{"compound": "TiNbV2N4", "space_group": "P4/mmm", "system": "-2% biaxial strain in the (110) plane", "method": "MVS", "near-Fermi-level density of states (DOS, window half-width ≈ 0.2 eV) [states/eV per atom]": 0.673}
{"compound": "CF4 (carbon tetrafluoride)", "space_group": "Fdd2", "method": "r2SCAN+D3(BJ)", "average volume per atom [Å3/atom]": 12.5, "expt.": "CF4 (C2/c): volume = 13.28 Å³/atom (diffraction)"}